DFT results

| formula | space group | theory | atomic volume [Å3/atom] | measured |
|---|---|---|---|---|
| GdAl2C (gadolinium aluminum carbide) | R-3m, rhombohedral | r²SCAN | 19 | - |
| BaHg2O2Cl2 | Cmmm | HSE06 | 24 | - |
| KO | Cmce | PBE | 20 | volume 19.10 Å³/atom (diffraction) |
| Ti2NbSi6 (titanium niobium silicide) | Fddd, orthorhombic | r²SCAN | 14 | - |
| Li3Si (lithium silicide) | C2/m, monoclinic | PBE | 15 | - |
| Eu3SnI8 (europium tin iodide) | P1, triclinic | r²SCAN+rVV10 | 40 | - |
| Ba-Zn-Bi compound BaZn2Bi2 | P4/nmm, tetragonal | r²SCAN | 29 | - |
| cotunnite-type strontium hydride | Pnma, orthorhombic | r²SCAN | 15 | volume 14.93 Å³/atom (293 K, diffraction) |
| ZnAl2S4 | Fd-3m | r²SCANh | 18 | volume 17.88 Å³/atom (diffraction) |
| calcium ferrite | R-3, rhombohedral | r²SCAN+U | 15 | - |
| ZrCu2Be3 | Cmmm | r²SCAN | 12 | - |
| V2CH | P-3m1, trigonal | r²SCAN | 8 | - |
| KAgBr2 (potassium silver bromide) | Cmcm, orthorhombic | HSEsol | 31 | - |
| indium(III) antimonide | C2/m, monoclinic | r²SCAN | 28 | InSb (F-43m): volume 33.98 Å³/atom (diffraction) |
| Li10Be2O7 | C2 | PBE | 9 | - |
| Th-Ir-Pd compound ThIrPd | I4/mmm, tetragonal | r²SCAN | 20 | - |
| CaAu2InAl | P4/nmm | r²SCAN | 22 | - |
| Re2Be3B (rhenium beryllium boride) | P63/mmc, hexagonal | PBE | 9 | - |
| LiAsTeS | P21/m, monoclinic | r²SCAN+D4 | 24 | - |
| FeScF6 (iron scandium fluoride) | Imma, orthorhombic | r²SCAN+U | 19 | - |
| TaCoCuAl4 | P4/mmm | r²SCAN | 15 | - |
| GdPtSi | P63/mmc | r²SCAN | 20 | - |
| TaOF3 | I4/m | r²SCAN+rVV10 | 13 | - |
| Rb2FeCrF6 (rubidium iron chromium fluoride) | I4/mmm, tetragonal | r²SCAN+U | 15 | - |
| silicon dioxide | I4/mcm, tetragonal | PBE | 15 | SiO2 (P3121): volume 12.58 Å³/atom (diffraction) |
| Pt4AlSi (platinum aluminum silicide) | P4/mmm, tetragonal | PBEsol | 15 | - |
| TlOs(PO4)2 | P-3, trigonal | r²SCAN | 15 | - |
| Li3CuS2 | I-42d | HSE06 | 15 | - |
| CaRh3SiB | P-6m2, hexagonal | r²SCAN | 15 | - |
| ordered W0.5Mo0.5F3 | P21/c, monoclinic | r²SCAN | 14 | - |
| Tl5ScO4 | P2/c | r²SCAN+rVV10 | 20 | - |
| Ta3CoTe | Pmmn | r²SCAN+rVV10 | 19 | - |